optB88-vdW gives Ca3AuN (Pm-3m) a density of electronic states g(E) within roughly 0.2 eV on either side of the Fermi level of 0.519 states/eV per atom.
rev-vdW-DF2 gives Pb2Sn2SeTe3 (R3m) (+1% biaxial strain in the (0001) plane) a strain energy of 1.203 meV atom⁻¹ and a mean in-plane stress σ∥ (positive = tensile) of 0.614 GPa.
r2SCAN predicts that Be3RuTi4 (Im-3m) has a density of electronic states g(E) within roughly 0.4 eV on either side of the Fermi level of 0.436 states/eV per atom.
r²SCAN+rVV10 gives CdRu2Al3 (P4/mmm) a ΔEf of -0.5 eV/atom.
r²SCAN+D3(BJ) predicts that Hg4ZnS5 (I-4m2) has a V/N of 24 Å^3/atom.
PBEsol predicts that Ba2AgO2F (R-3m) (remark: doubtful) has a hole effective mass (harmonic mean over directions) of 2.816 m₀.
r2SCAN gives CrAu2Pd (P4/mmm) (remark: without LO-TO splitting) a highest Γ-point phonon frequency of 200 cm-1.
PET-OMAD-S (machine-learned potential) predicts that NaHSe (R3m) has a ΔEf of -0.6 eV/atom. In experiments on NaHSe (II, R-3m), the formation enthalpy is -27.8 kcal/mol.
LDA gives NaKZnS2 (P3m1) (remark: doubtful: it includes the strain energy of another functional's geometry) a ΔEf of -0.7 eV/atom.
r2SCAN gives lithium hydride (LiH) (R3m) (-4.5% biaxial strain in the (0001) plane) a strain perpendicular to the (0001) plane of -0.850 %.
HSE06 gives MgRh2NiC (P4/mmm) (-0.8% biaxial strain in the (110) plane) a density of electronic states g(E) within roughly 0.2 eV on either side of the Fermi level of 0.079 states/eV per atom, a strain energy of 1.868 meV atom⁻¹ and a mean in-plane stress σ∥ (positive = tensile) of -3.120 GPa.
TASK predicts that Cd3ZnS3Te (R3m) has a hole effective mass (harmonic mean over directions) of 0.425 m₀.
TASK predicts that magnesium sulfide (MgS) (P42/mnm) has a computed VBM–CBM gap of 6.0 eV.
PBEsol+DMFT gives TiCoSi (P-62m) (-1.2% uniaxial strain along [11-20]) a maximum long-time d-shell magnetic moment in the paramagnetic phase of 0.160 μ_B, an instantaneous d-shell moment (maximum over sites) of 1.608 μ_B and a quasiparticle mass enhancement factor m*/mb of 1.282.
PBEsol predicts that LaYAgAl (P4mm) has a V/N of 25 Å^3/atom.
PET-OMAD-S (machine-learned potential) gives Zr2O (P-3m1) (remark: without LO-TO splitting) a highest Γ-point phonon frequency of 439 cm-1.
LDA (VWN) predicts that Y2RuP (Amm2) has a density of electronic states g(E) within roughly 0.2 eV on either side of the Fermi level of 0.539 states/eV per atom and a Fermi velocity averaged over the Fermi surface of 3.326 10⁵ m/s.
r2SCAN predicts that Pb5Ge3Si2 (R3m) has a ΔEf of 0.3 eV/atom.
r²SCAN+D3(BJ)+SOC predicts that Ta5Nb3Pt2 (Amm2) has a density of electronic states g(E) within roughly 0.4 eV on either side of the Fermi level of 0.977 states/eV per atom and an enthalpy of mixing ΔH_mix from the Fmmm end members Nb4Pt and Ta4Pt of 3.836 meV atom⁻¹.
optB88-vdW gives HfZrGe2O8 (I-4) a ΔEf of -2.8 eV/atom.
PBEsol predicts that InGa3Al2As6 (Pmm2) (on the lattice of InGa3Al2P6) has a computed smallest direct gap of 0.898 eV.
r²SCAN+rVV10 predicts that W3Se2Te4 (P-6m2) (-0.8% uniaxial strain along [0001]) has an average lateral strain of 0.042 %.
PBEsol gives Al7N4Sb3 (R3m) (remark: without LO-TO splitting) a highest Γ-point phonon frequency of 764 cm-1.
SevenNet-0 (machine-learned potential) gives β-erbium dihydride (-2% biaxial strain in the (110) plane) a V/N of 11 Å^3/atom. When unstrained ErH2 (Fm-3m) is measured, the volume is 11.20 Å³/atom (diffraction).
PBEsol gives AgCd2AlTe4 (I-42m) (at 1.5 GPa) (remark: doubtful) an ε∞ (isotropic average) of 8.946 and an isotropically averaged refractive index n(λ → ∞) of 2.991.
PET-OMAD-S (machine-learned potential) gives niobium trialuminide (NbAl3) (R-3m) a bulk modulus K of 112 GPa.
evGW0@r²SCAN gives KLiO (Cmce) (+1.5% shear strain between [100] and [010]) a computed smallest direct gap of 5.073 eV.
WC predicts that MgY3O (Pm-3m) has a density of electronic states g(E) within roughly 0.2 eV on either side of the Fermi level of 0.674 states/eV per atom.
PBEsol predicts that lithium platinate (Li2PtO3) (C2/m) (+0.75% uniaxial strain along [100]) has a strain energy of 0.263 meV atom⁻¹ and a uniaxial normal stress (compression negative) of 1.208 GPa.
M08-HX predicts that Sn2OF2 (C2/m) has a computed smallest direct gap of 5.571 eV.
HSE06 predicts that MoRu3 (P63/mmc) has a V/N of 14 Å^3/atom.
r²SCAN+D3(BJ) predicts that Mg3CdS3Se (Cm) has a computed VBM–CBM gap of 2.9 eV.